PtSe2, sheet, +3% biaxial strain in its plane
functional: r2SCAN
remark: without LO-TO splitting
highest phonon wavenumber at q = 0 (without LO–TO splitting): 227 cm^-1

tetragonal ordered Al0.5Ga0.5 (space group P4/mmm)
functional: MACE-MPA-0 (machine-learned potential)
remark: without LO-TO splitting
highest phonon wavenumber at q = 0 (without LO–TO splitting): 218 cm^-1

trigonal NiCuAl (space group P3m1)
functional: MACE-MPA-0 (machine-learned potential)
remark: without LO-TO splitting
highest phonon wavenumber at q = 0 (without LO–TO splitting): 310 cm^-1

cubic calcium titanate
functional: PBE
remark: without LO-TO splitting
highest phonon wavenumber at q = 0 (without LO–TO splitting): 560 cm^-1

hexagonal Mn6GaSn (space group P-6m2)
functional: PET-OMat-S (machine-learned potential)
remark: not the ground state; without LO-TO splitting
highest phonon wavenumber at q = 0 (without LO–TO splitting): 282 cm^-1

trigonal HgCd3S3Se (space group P3m1)
functional: Stillinger-Weber (force field)
remark: without LO-TO splitting
highest phonon wavenumber at q = 0 (without LO–TO splitting): 370 cm^-1

zinc-blende copper(I) chloride (space group F-43m)
functional: PBE+D4
remark: without LO-TO splitting
highest phonon wavenumber at q = 0 (without LO–TO splitting): 142 cm^-1
lab value: highest zone-centre phonon 166 cm⁻¹ (4.2 K, inelastic neutron scattering)

tetragonal Na2SnPbI6 (space group P4/m)
functional: PET-OMAD-S (machine-learned potential)
remark: without LO-TO splitting
highest phonon wavenumber at q = 0 (without LO–TO splitting): 107 cm^-1

D019 trititanium aluminide
functional: r2SCAN
remark: without LO-TO splitting
highest phonon wavenumber at q = 0 (without LO–TO splitting): 318 cm^-1

tetragonal BaPd2Sb2 (space group P4/mmm), (001)-plane biaxial strain: +1%
functional: PBEsol
remark: without LO-TO splitting
highest phonon wavenumber at q = 0 (without LO–TO splitting): 183 cm^-1

Ga3Te4 (space group Fd-3m)
functional: r2SCAN
remark: without LO-TO splitting
highest phonon wavenumber at q = 0 (without LO–TO splitting): 182 cm^-1

rhombohedral barium titanate (space group R3m)
functional: PET-OMat-S+D3(BJ) (machine-learned potential)
remark: without LO-TO splitting
highest phonon wavenumber at q = 0 (without LO–TO splitting): 528 cm^-1
lab value: highest zone-centre phonon 522 cm⁻¹ (single crystal, Raman scattering)

tetragonal Al3PAs2 (space group I-4m2)
functional: PET-MAD-S 1.6 (machine-learned potential)
remark: without LO-TO splitting
highest phonon wavenumber at q = 0 (without LO–TO splitting): 428 cm^-1

orthorhombic Al3B3N5Sb (space group Amm2)
functional: PET-OMAD-S (machine-learned potential)
remark: without LO-TO splitting
highest phonon wavenumber at q = 0 (without LO–TO splitting): 1304 cm^-1

tetragonal InGaAl2N4 (space group I-4), -1.2% uniaxial strain parallel to [100]
functional: LDA
remark: without LO-TO splitting
highest phonon wavenumber at q = 0 (without LO–TO splitting): 724 cm^-1

WNiSi2 (space group P4/mmm)
functional: MACE-MPA-0 (machine-learned potential)
remark: without LO-TO splitting
highest phonon wavenumber at q = 0 (without LO–TO splitting): 301 cm^-1